When a two-dimensional crystal of rhombohedral BiScSe$_{2}$Te (No. 160) (1 layer thick) is calculated with PBE+D3(BJ) (remark: doubtful), the ionization energy is 5.66 eV.

When a (11$\bar{2}$0)-oriented trigonal In$_{3}$AlP$_{4}$ surface (No. 156) (4.1 Å thick layer) is calculated with HSE06@PBE, the ionization energy is 6.14 eV.

When a (11$\bar{2}$0)-oriented hexagonal ZrSiC$_{2}$ surface (No. 186) (6.7 Å thick layer) is calculated with HSE06@PBE, the ionization energy is 3.95 eV.

We ran HSE06@PBE on a (110) film of BaCl2 (about 10 Å thick, with Sr for the outermost Ba) and found that its ionization energy is 7.39 eV.

When a (110)-oriented zinc-blende SiGe surface (film thickness: 11.9 Å, termination: H) is calculated with PBE, the ionization energy is 4.51 eV.

When a two-dimensional crystal of rhombohedral In$_{2}$TeSe (No. 160) (1 layer thick) is calculated with r2SCAN+D3(BJ) (remark: doubtful), the ionization energy is 5.56 eV.

We ran PBE on a (001)-oriented scheelite-type zirconium orthogermanate surface (8.0 Å thick layer) and found that its ionization energy is 7.49 eV.

When the (110) surface of LiAsSe2 (C2/m) (16.2 Å film) is calculated with LDA, the ionization energy is 5.24 eV.

When a (010)-oriented orthorhombic SnSiO$_{4}$ surface (No. 65) (9.8 Å thick layer) is calculated with PBE, the ionization energy is 6.98 eV.

We ran HSEsol on a (010)-oriented monoclinic Y$_{2}$ScGaN$_{4}$ surface (No. 8) (8.1 Å thick layer) and found that its ionization energy is 3.98 eV.

We ran PBE on a (100)-oriented orthorhombic zirconium(IV) selenide surface (No. 29) (10.0 Å thick layer) and found that its ionization energy is 4.07 eV. Experiment gives ZrSe2 (P-3m1) an ionisation energy of 6.12 eV (single crystal, (001) face, photoemission).

When a (10$\bar{1}$0)-oriented wurtzite zinc monosulfide surface (No. 186) (13.3 Å thick layer) is calculated with PBEsol+D3(BJ), the ionization energy is 6.02 eV. Measurements on ZnS (phase not stated) find an ionisation energy of 7.5 eV (photothreshold).

When the (110) surface of ZrCoBi (F-43m) (4.3 Å film) is calculated with PBEsol, the ionization energy is 3.96 eV.

When a sheet of Ga3Te2Se (Cm) (1 layer) is calculated with LDA, the ionization energy is 5.20 eV.

We ran PBE+D3 on a neutral Se vacancy (next to 2 Bi and 4 Sb) in a sheet of BiSb3Se2Te4 (20-atom cell) and found that its ionization energy is 4.46 eV.

When a (010)-oriented orthorhombic SnSi$_{2}$Ge$_{3}$ surface (No. 44) (film thickness: 18.4 Å, termination: H) is calculated with HSE06@PBE, the ionization energy is 4.47 eV.

When a (010)-oriented orthorhombic stannous sulfide surface (No. 62) (8.0 Å thick layer) is calculated with HSEsol, the ionization energy is 5.53 eV. In the lab, SnS (Pnma) shows an ionisation energy of 4.71 eV (single crystal, 300 K, XPS).

When a (11-20) film of CdHgS2 (about 8 Å thick, with Se for the outermost S) is calculated with rSCAN, the ionization energy is 6.05 eV.

We ran r²SCAN on a two-dimensional crystal of monoclinic aluminium monoselenide (No. 12) (thickness of 4 layers) and found that its ionization energy is 5.10 eV.

When a two-dimensional crystal of delta-gallium monoselenide (1 layer thick) is calculated with PBE+D3, the ionization energy is 5.81 eV. When GaSe (P-6m2) is measured, the ionisation energy is 5.4 eV (ultraviolet photoemission in ultrahigh vacuum).

When a (11$\bar{2}$0)-oriented rhombohedral GaAlO$_{3}$ surface (No. 148) (4.9 Å thick layer) is calculated with LDA, the ionization energy is 7.13 eV.

When a (110)-oriented tetragonal stannic selenide surface (No. 122) (22.3 Å thick layer) is calculated with PW91, the ionization energy is 6.16 eV.

We ran PBE+D3(BJ) on a two-dimensional crystal of trigonal Zr$_{3}$SnS$_{8}$ (No. 164) (1 layer thick) and found that its ionization energy is 6.51 eV.

When a (11$\bar{2}$0)-oriented rhombohedral BeSiP$_{2}$ surface (No. 160) (10.8 Å thick layer) is calculated with HSE06@PBE, the ionization energy is 5.69 eV.

When a (11$\bar{2}$0)-oriented rhombohedral Hg$_{4}$ZnSe$_{5}$ surface (No. 160) (4.4 Å thick layer) is calculated with PBE, the ionization energy is 5.49 eV.

When a (11$\bar{2}$0)-oriented trigonal Ga$_{2}$AsSb surface (No. 156) (6.3 Å thick layer) is calculated with PBE, the ionization energy is 5.00 eV.

When a two-dimensional crystal of hexagonal tungsten(IV) sulfide (No. 194) (thickness of 2 layers) is calculated with r²SCAN, the ionization energy is 5.45 eV. Experiment gives WS2 (R3m) an ionisation energy of 5.74 eV (film, 1 layer).

When a two-dimensional crystal of α-tin(II) oxide (1 layer thick) is calculated with rev-vdW-DF2, the ionization energy is 5.60 eV. Experiment gives SnO (P4/nmm) an ionisation energy of 4.65 eV (film, p-type, measured in air, photoelectron spectroscopy in air).

When a (0001)-oriented beta-tritin tetranitride surface (No. 176) (8.6 Å thick layer) is calculated with PBEsol+D3(BJ) (remark: doubtful: the cell's symmetry or starting geometry may have kept it from a lower structure), the ionization energy is 5.79 eV. As measured, Sn3N4 (Fd-3m) has an ionisation energy of 5.9 eV (film).

When the (110) surface of Pb2SSe (P4/mmm) (9.0 Å film) is calculated with PW91, the ionization energy is 4.33 eV.

We ran PBE on the (100) surface of MgCd4S4Te (I-4m2) (4.3 Å film) and found that its ionization energy is 5.27 eV.

When the (0001) surface of CO2 (P3121) (6.1 Å film) is calculated with r²SCAN, the ionization energy is 9.67 eV.